Calculated properties

Task: estimate the PBE+D3(BJ) result for a neutral S vacancy (site 1 of 4) in W3S4Se2 (P3m1) (36-atom cell, from the pure elements).
Answer: defect formation enthalpy ΔHf 3.6 eV

Q: What does PET-OMat-S (machine-learned potential) give for neutral W on the Ge site (W_Ge) in WGeSi (I4mm) (supercell size: 27 atoms, reference: pure elements)?
A: The defect formation enthalpy ΔHf is 1.8 eV.

Q: What does MEAM (force field) give for NiCu2 (I4/mmm)?
A: The cell volume per atom is 11 Å³/atom.

Task: estimate the PBE result for a (010) slab of tantalum vanadium oxide (TaVO4) (Cmmm) (t_film = 13.5 Å).
Answer: calculated band-gap energy 0.0 eV

Task: estimate the MACE-MPA-0 (machine-learned potential) result for ordered Zn0.5Hg0.5Te (P-4m2).
Answer: G_VRH 16.08 GPa, E_Hill 42.28 GPa, mixing energy relative to HgTe and ZnTe in the F-43m structure 14.57 meV/atom, Poisson's ratio (Hill) 0.315, longitudinal wave speed cL in a polycrystal 3.026 km/s and transverse wave speed cT in a polycrystalline solid 1.573 km/s

Task: estimate the r2SCAN result for strontium aluminum arsenide (Sr3AlAs3) (Cmce).
Answer: length of lattice vector a 19.22 angstrom, lattice parameter b 6.597 angstrom and unit-cell parameter c 12.74 angstrom
Experimentally, it has a = 19.149 Å (single crystal, 200 K, single-crystal X-ray diffraction, on the paper's own axes).

Q: What does PBE give for a Sn-for-Al substitution (Sn_Al) (next to 6 Al, 2 Ta and 4 Ti) in TiTaAl2 intermetallic (P2/m) (substitution level 1/18)?
A: The length of lattice vector a is 5.025 angstrom, the lattice parameter b is 2.883 angstrom, the unit-cell parameter c is 5.093 angstrom, the avg. dopant–NN distance (12 neighbors) is 2.947 angstrom and the change in average atomic volume is 1.014 %.

Q: What does RPBE give for a (100) slab of hafnium tungsten telluride (HfWTe8) (P422) (t_film = 19.8 Å)?
A: The work function φ is 4.7 eV.

Q: What does HSE06@PBE give for pyrite-type GeO2?
A: The calculated band-gap energy is 2.1 eV.
Experiment gives GeO2 (rutile, P42/mnm) a band gap of 4.68 eV (10 K, optical absorption).

Task: estimate the HSE06 result for a two-dimensional (2D) nanosheet of GeO.
Answer: EA 2.7 eV

Task: estimate the HSE06 result for a two-dimensional (2D) nanosheet of Sb2Te3 (R-3m) (1L).
Answer: calculated band-gap energy 1.1 eV
In the lab, bulk Sb2Te3 (rhombohedral, R-3m) shows a band gap of 0.3 eV.

Q: What does PBEsol give for In2NAs (P-4m2) (remark: doubtful)?
A: The DOS near EF (about ±0.4 eV) is 0.153 states/eV per atom.

Task: estimate the LDA result for ordered W0.5Mo0.5Te2 (Pmma).
Answer: hole conductivity effective mass (directional harmonic mean) 1.330 m_0, G_VRH 40.62 GPa, E_Hill 96.74 GPa and Poisson's ratio (Hill) 0.191

Q: What does HSE06 give for a sheet of AsN?
A: The valence band maximum below the vacuum level is 5.7 eV.

Task: estimate the r2SCAN+D3(BJ) result for a N-for-C substitution (N_C) (next to 5 Hf and 1 Ti) in hafnium titanium carbide (Hf2TiC3) (I4/mmm) (substitution level 1/15).
Answer: DOS near EF (about ±0.4 eV) 0.141 states/eV per atom

Task: estimate the WC result for Co4Ag3Pd intermetallic (R-3m).
Answer: net magnetization 0.9 Bohr magnetons per atom

Q: What does SevenNet-0 (machine-learned potential) give for a (100) slab of bismuth selenide (Bi2Se3) (Pnma) (t_film = 5.8 Å)?
A: The surface energy γ is 0.0 J/m2.

Q: What does PBE give for BaGe3 (P63/mmc) (remark: doubtful)?
A: The DOS near EF (about ±0.2 eV) is 0.275 states/eV per atom.

Q: What does HSE03 give for a neutral Al vacancy (next to 1 Al and 3 S) in a sheet of Al2SeS (36-atom cell) (remark: doubtful)?
A: The valence band maximum below the vacuum level is 6.0 eV.

Q: What does PBE give for a (001) slab of Ni3In2Bi2 intermetallic (C2/m) (t_film = 10.4 Å)?
A: The work function φ is 4.2 eV.

Q: What does r2SCAN give for TiS (P-6m2)?
A: The DOS near EF (about ±0.4 eV) is 0.269 states/eV per atom.

Q: What does SCAN give for Li3Al2 intermetallic (R-3m)?
A: The DOS near EF (about ±0.4 eV) is 0.179 states/eV per atom.

Q: What does PBE+D3(BJ) give for a two-dimensional (2D) nanosheet of ordered W0.5Mo0.5SSe (Cm) (N = 2 layers)?
A: The cleaving energy is 0.6 J/m2.

Task: estimate the PET-OMAD-S (machine-learned potential) result for face-centered cubic Pb.
Answer: cell volume per atom 30 Å³/atom
Experiment gives it a volume of 30.33 Å³/atom (diffraction).

Task: estimate the PBEsol result for a (110) slab of yttrium vanadium oxide (YVO4) (I4_1/amd) (t_film = 7.5 Å).
Answer: surface energy γ 0.8 J/m2

Task: estimate the r2SCAN result for a (100) slab of magnesium cobalt oxide (MgCoO2) (Pmn2_1) (t_film = 9.8 Å) (remark: not the ground state).
Answer: highest spin moment of any atom 2.438 μ_B

Task: estimate the WC result for a (110) slab of ordered W0.5Mo0.5Si2 (Cmme) (t_film = 3.9 Å).
Answer: work function φ 4.9 eV

Task: estimate the LDA result for a (11-20) slab of MoTiNH (R3m) (t_film = 4.4 Å) (remark: doubtful: it includes the strain energy of another functional's geometry).
Answer: surface energy γ 2.8 J/m2

Q: What does HSE06 give for a two-dimensional (2D) nanosheet of platinum sulfide (PtS2) (P-3m1) (1L)?
A: The calculated lowest direct band-gap energy E_dir is 2.866 eV.

Q: What does PET-MAD-S 1.6 (machine-learned potential) give for a (100) slab of PtCuAl4 intermetallic (I422) (t_film = 12.2 Å)?
A: The surface energy γ is 1.6 J/m2.

Q: What does PBE+D3(BJ) give for gallium iron selenide (Ga7FeSe8) (Cm) (dopant pair: middle)?
A: The closest separation of the Fe atom pair is 3.779 angstrom.

Task: estimate the SevenNet-l3i5 (machine-learned potential) result for FeNi3B2 (Fmm2) (remark: without LO-TO splitting).
Answer: highest phonon wavenumber at q = 0 (without LO–TO splitting) 511 cm⁻¹